| Compound | Space group | System | experiment | Method | Result |
|---|---|---|---|---|---|
| BeSiSr | P-6m2 | - | - | DFT (r2SCAN) | formation energy from the elements -0.3 eV per atom |
| AgCuGdI5 | C2 | - | - | DFT (r2SCAN) | magnetic moment 0.9 Bohr magnetons per atom |
| mercuric bromoiodide (HgIBr) | Pca21 | - | - | r²SCAN+D4 | volume 37 Å³ per atom |
| LiBePO4 | Pna21 | - | - | G0W0 with the Bethe-Salpeter equation (from r²SCAN) | calculated optical gap E_opt from G_0W_0 plus the Bethe-Salpeter equation 8.96 eV; G0W0-BSE energy of the first direct exciton 9.04 eV; calculated E_b of the optical-gap exciton 1.22 eV |
| jacobsite (Mn ferrite) | - | start: HSE06 | - | spin-polarised G₀W₀@HSE06 | separation between the conduction band edge and the lowest unoccupied d level in G₀W₀ starting from HSE06 0.00 eV |
| As2KZr2 | I4/mmm | - | - | DFT (r2SCAN) | formation energy from the elements -0.8 eV per atom |
| BaS4SiZn | I222 | - | - | r²SCAN+rVV10 | magnetic moment 0.0 Bohr magnetons per atom |
| NaBiO2 | C2/c | - | volume = 15.60 Å³/atom (diffraction) | the RPA on the volume (on PBEsol's orbitals) | V_RPA 15.41 Å³ per atom |